{"compound": "CdSn2ZnO4", "space_group": "Imm2, #44", "method": "AK13", "electron effective mass m* [m_0]": 1.58}
{"compound": "digallium trisulfide (Ga2S3)", "space_group": "Cm, #8", "system": "+0.8% [001] uniaxial strain", "method": "PBEsol", "strain energy [meV atom⁻¹]": 0.077, "uniaxial normal stress (compression negative) [GPa]": 0.266}
{"compound": "uranic oxide (UO3)", "space_group": "P6/mmm, #191", "method": "r2SCAN", "calculated direct gap E_g,dir [eV]": 0.648, "experiment": "UO3 (P21): band gap = 2.17 eV (experimental value quoted from Idriss)"}
{"compound": "YRu2Zn3", "space_group": "P6/mmm, #191", "method": "PBEsol+DMFT", "largest lasting magnetic moment of any d shell in the paramagnetic regime [μB]": 0.173, "largest instantaneous d-shell magnetic moment [μB]": 1.442, "quasiparticle mass enhancement 1/Z": 1.173}